PET-MAD-S 1.6 (machine-learned potential) gives AgGa2Al5 (space group Fmmm) a volume per atom of 16.1 A^3/atom. In experiments on CsAuTe (Pmma), the volume is 39.55 Å³/atom (diffraction). BEEF-vdW predicts that orthorhombic CsAuTe (space group Cmcm) has a volume per atom of 46.7 A^3/atom. DFT (r2SCAN) predicts that tetragonal BaAg2O2 (space group I4_1/amd) has a volume per atom of 18.5 A^3/atom. DFT (r2SCAN) predicts that orthorhombic BaAl2S2Se2 (space group Cccm) has a volume per atom of 27.6 A^3/atom. DFT-PBEsol gives CsHS (space group I4/m) a volume per atom of 24.4 A^3/atom. HSE06+D3 predicts that trigonal lithium hexachlorohafnate (space group P-31m) has a volume per atom of 23.1 A^3/atom. hybrid DFT (HSE06) predicts that Al6SbAsTe4 (space group C2/m) has a volume per atom of 23.1 A^3/atom. In experiments on unstrained BAs (F-43m), the volume is 13.63 Å³/atom (diffraction). hybrid DFT (HSE06) predicts that cubic boron monoarsenide (-1.5% uniaxial deformation along [001]) has a volume per atom of 13.5 A^3/atom. r2SCAN+D3(BJ) predicts that HfSn2S4Se2 (space group P-3m1) has a volume per atom of 23.9 A^3/atom. As measured, unstrained GaN (P63mc) has a volume of 11.52 Å³/atom (diffraction). PET-OMat-S (machine-learned potential) gives wurtzite gallium mononitride (space group P6_3mc) (+2.4% uniaxial deformation along [11-20]) a volume per atom of 11.9 A^3/atom. DFT-PBEsol gives rhombohedral MgHg6Se5Te2 (space group R3m) (biaxial ε∥ = -1.6%, (0001) plane) a volume per atom of 29.6 A^3/atom. PET-MAD-S 1.6+D3(BJ) (machine-learned potential) predicts that O3-NaCoO2 (space group R-3m) has a volume per atom of 9.2 A^3/atom. rVV10 predicts that rhombohedral Cu2MoBr6 (space group R-3) (remark: doubtful) has a volume per atom of 25.2 A^3/atom. DFT (r2SCAN) gives tetragonal Sc2GeSi2 (space group P4/mbm) a volume per atom of 17.9 A^3/atom. PET-OMat-S (machine-learned potential) gives Co4Zn (space group I4/m) (at 4 GPa) a volume per atom of 11.1 A^3/atom. PET-OMat-S (machine-learned potential) predicts that monoclinic MoFe5 (space group C2/m) has a volume per atom of 12.2 A^3/atom. hybrid DFT (HSE06) predicts that Ca3GaO (space group Pm-3m) (-1.6% biaxial strain in the (001) plane) (remark: doubtful: the k-mesh, or the interpolation on it, may be too coarse) has a volume per atom of 21.6 A^3/atom. PET-MAD-S 1.6 (machine-learned potential) gives orthorhombic BeZn2Se3 (space group Imm2) a volume per atom of 20.7 A^3/atom. DFT (r2SCAN) predicts that monoclinic KLaTi2O6 (space group C2/m) has a volume per atom of 16.9 A^3/atom. MS0 predicts that tetragonal TaRu5Al4 (space group P4/mmm) has a volume per atom of 13.8 A^3/atom. DFT-PBEsol gives Zn2SeTe (space group R3m) a volume per atom of 25.2 A^3/atom. Experiment gives V3Si (Pm-3n) a volume of 13.24 Å³/atom (diffraction). PET-OMat-S (machine-learned potential) gives A15 V3Si (space group Pm-3n) a volume per atom of 13.0 A^3/atom. vdW-DF3-opt1 predicts that tetragonal Cd2SiS4 (space group I-42m) (+2% uniaxial deformation along [100]) has a volume per atom of 24.1 A^3/atom. PET-OMAD-S (machine-learned potential) predicts that tetragonal In2AlP2As (space group I-4m2) (pressure: 1 GPa) has a volume per atom of 24.1 A^3/atom.